First-principles data

Calculations on Ta3Sc2S6 (R32) with GGA-PBEsol yield a crystal density of 7.336 g cm⁻³, a mean nearest-neighbour (NN) spacing of 2.496 angstrom, a unit cell dimension a of 5.694 angstrom, a c-axis length of 19.95 angstrom and an average Sc-site bond length (9 nearest neighbors) of 2.814 angstrom.
Calculations on CoPt4Ni2Cu (P4mm) with GGA-PBEsol yield a magnetization M of 0.6 μ_B/atom.
Calculations on WMn2Ge (P4/mmm) ((001) in-plane biaxial strain of +1.5%) with GGA-PBEsol yield a R at 589 nm of 62.18 %, an index of refraction at 589 nm of 3.697, an extinction coefficient at 589 nm of 4.128, an index of refraction at 193 nm of 1.553 and an extinction coefficient at 193 nm of 2.847.
Calculations on C3H3P7S3 (P-1) with rVV10 yield a lowest zone-center optical phonon frequency (negative if imaginary) of 42.74 cm-1.
Calculations on LaMnPtGe2 (I-4m2) (-3% biaxial strain in the (001) plane) with r²SCAN yield a theoretical energy band gap of 0.0 eV.
With r2SCAN+D3(BJ)-ATM, we obtain for LuTe (P-6m2) a DOS within ~0.2 eV of EF of 0.969 states/eV per atom and a ⟨vF⟩ of 3.870 10⁵ m/s.
Calculations on BiPbF7 (P-1) with rVV10 (remark: without LO-TO splitting) yield a highest optical phonon frequency at Γ of 500 cm-1.
With PET-MAD-S 1.6 (machine-learned potential), we obtain for K2InBiI6 (R3) (remark: without LO-TO splitting) a highest optical phonon frequency at Γ of 110 cm-1.
With GGA-PBEsol, we obtain for Fe5Ir4 (I4/mmm) (+3.6% shear strain between [110] and [001]) (remark: not the ground state) a mean nearest-neighbour (NN) spacing of 2.508 angstrom, a shortest Fe–X distance (X in the first shell) of 2.474 angstrom and a maximum first-shell bond length around iron of 2.636 angstrom.
Calculations on FeAl6Ge2 (P-62m) with GGA-PBEsol yield a V/N of 16 Å^3/atom.
With PET-OMat-S (machine-learned potential), we obtain for rock-salt TlCl (Fm-3m) (remark: without LO-TO splitting) a highest optical phonon frequency at Γ of 61 cm-1. Experimentally, TlCl (Pm-3m) has a zone-centre TO phonon of 63 cm⁻¹ (infrared reflectivity oscillator fit).
Calculations on BaCaMo2O8 (I-4) with SCAN (remark: doubtful) yield a harmonic average of the effective mass of holes over crystal directions of 2.525 m_0.
Calculations on SrNbPO2 (P4/mmm) with DFT-LDA yield a V/N of 16 Å^3/atom.
Calculations on CdSiF6 (R-3) with RPA@r2SCAN yield a formation energy from the elements of -3.0 eV atom⁻¹.
With MACE-MPA-0 (machine-learned potential), we obtain for Co2BiSbO8 (Immm) a K0 of 121 GPa.
Calculations on LaFCl2 (R3m) (+0.5% uniaxial strain along [1-100]) with HSE06+D3 yield a mean transverse strain ε_trans of -0.221 %.
Calculations on ordered Si0.375Ge0.625 (R3m) ((0001) in-plane biaxial strain of +3%) with evGW0@r2SCAN yield a theoretical energy band gap of 0.6 eV.
Calculations on PdCo2Sn4 (C2/m) with GGA-PBEsol yield a DOS within ~0.2 eV of EF of 0.652 states/eV per atom, a G_VRH of 52.63 GPa, an E_VRH of 137.8 GPa, a Voigt-Reuss-Hill Poisson ratio ν_VRH of 0.309, a polycrystalline longitudinal sound velocity of 4.577 km s⁻¹ and a transverse sound velocity vt of the polycrystalline aggregate of 2.404 km s⁻¹.
With GGA-PBEsol, we obtain for LaP2 (Fm-3m) (remark: doubtful: the cell is unstable against strain in DFT) a second-order elastic constant C11 of -20.45 GPa, a second-order elastic constant C12 of 100.3 GPa and a second-order elastic constant C44 of 23.23 GPa.
With SevenNet-0+D3(BJ) (machine-learned potential), we obtain for C4H6N2S2Pb (Pmmn) a V/N of 14 Å^3/atom.
Calculations on TlRbLa2O4 (P-6m2) (on the lattice of CsRbLa2O4) with GW (G0W0 from r2SCAN) yield a theoretical energy band gap of 3.0 eV.
Calculations on Ni3Pt5Si4 (I-42m) (I-42m site ordering, fraction of unlike pairs = 75%) with GGA-PBEsol yield a theoretical energy band gap of 0.0 eV.
Calculations on rutile GeO2 with GGA-PBEsol yield a V/N of 9 Å^3/atom. In experiments on it, the volume is 9.26 Å³/atom (diffraction).
With HSE, we obtain for BaAgPTe4 (I-4) a V/N of 40 Å^3/atom.
With mBEEF, we obtain for Kr (Fm-3m) (2 GPa) (remark: doubtful) a harmonic average of the effective mass of holes over crystal directions of 1.617 m_0.
With PBEsol+DMFT, we obtain for Ta2MoSe4Te2 (P3m1) a maximum long-time d-shell magnetic moment in the paramagnetic phase of 0.082 μB, an instantaneous d-shell moment (maximum over sites) of 1.777 μB and a QP mass enhancement of 1.016.
Calculations on KLaHf2O6 (Amm2) with r2SCAN+rVV10 (remark: doubtful: it includes the strain energy of another functional's geometry) yield a formation energy from the elements of -3.7 eV atom⁻¹.
With HSE, we obtain for Mo2As3 (C2/m) a DOS within ~0.2 eV of EF of 0.273 states/eV per atom.
With SG4, we obtain for BaSrRhGe (R3m) ((0001) in-plane biaxial strain of -1%) (remark: doubtful) a ⟨vF⟩ of 2.083 10⁵ m/s.
With GGA-PBEsol, we obtain for CaRh3Ge2 (P6/mmm) a V/N of 17 Å^3/atom.
With r²SCAN, we obtain for Anh-B (Mg14Si5O24) ((001) in-plane biaxial strain of +2%) a V/N of 10 Å^3/atom. As measured, unstrained Mg14Si5O24 (Pbam) has a volume of 9.72 Å³/atom (diffraction).
Calculations on Ag5Pd5Sn2 (Pmm2) (Pmm2 site ordering, fraction of unlike pairs = 58%) with vdW-DF3-opt2 yield a DOS within ~0.4 eV of EF of 0.365 states/eV per atom.